DFT results

Calculations on monoclinic In4Ga2P3As3 (Cm, #8) (+3% biaxial strain in the (001) plane, other dimensions held) with PBE (remark: doubtful: so small a gap may close between the k-points) yield a theoretical bandgap energy of 0.06 eV.
With PBEsol, we obtain for orthorhombic TiVO4 (Cmmm, #65) (+1% uniaxial strain along [001], other dimensions held) an avg. NN distance r_NN of 1.927 Å, a min. V–1NN distance of 1.918 Å and a maximum first-shell V–neighbour separation r_max of 1.938 Å.
Calculations on tetragonal Sr2TiNbO6 (P4/mmm, #123) (+1.6% biaxial strain in the (110) plane) with PBEsol yield a theoretical bandgap energy of 0.00 eV.
Experiment gives ZnS (F-43m) a formation enthalpy of -1.068 eV/atom. With PBEsol, we obtain for 15R-ZnS (R3m, #160) (started as R3m (form 2)) a formation energy from the elements of -0.91 eV atom⁻¹.
With PET-OMat-S (machine-learned potential), we obtain for hexagonal YCd3Si2 (P6/mmm, #191) an atomic volume of 21.9 Å³/atom.
Calculations on hexagonal Co2OS (P-6m2, #187) (at 10 GPa) with PBEsol yield an atomic volume of 9.6 Å³/atom.
In the lab, CeO (Fm-3m) at ambient pressure shows a density of 7.9 g/cm³. Calculations on rhombohedral CeO (R3m, #160) (at 6 GPa) with PBEsol (remark: not the ground state) yield a cell parameter a of 3.761 Å, a unit-cell parameter c of 18.20 Å, a mass per unit volume of 6.977 g/cm3, an avg. NN distance r_NN of 2.264 Å, a min. Ce–1NN distance of 2.210 Å and a maximum first-shell Ce–neighbour separation r_max of 2.470 Å.
With vdW-DF-cx, we obtain for trigonal Bi2Se (P-3m1, #164) a density of states within about 0.4 eV of the Fermi energy of 0.470 states/eV per atom.
Calculations on cubic Cs2CuGaCl6 (Fm-3m, #225) with AM05 (remark: doubtful: it includes the strain energy of another functional's geometry) yield a formation energy from the elements of -1.26 eV atom⁻¹.
Measurements on GaAs (F-43m) find an electron mass of 0.067 m_e (bulk). Calculations on ZB GaAs with TASK yield an electron band mass of 0.08 m0.
Calculations on tetragonal Sr2ZrRuO6 (P4/mbm, #127) with PBEsol (remark: doubtful: it includes the strain energy of another functional's geometry) yield a ΔE vs. I4/m order of 20.06 meV atom⁻¹.
With PBE, we obtain for Sc3In2N5 (I4/mmm) a cell parameter a of 3.244 Å, a unit-cell parameter c of 23.15 Å, a mass per unit volume of 5.924 g/cm3, an avg. NN distance r_NN of 2.260 Å, a min. Sc–1NN distance of 2.209 Å and a maximum first-shell Sc–neighbour separation r_max of 2.331 Å.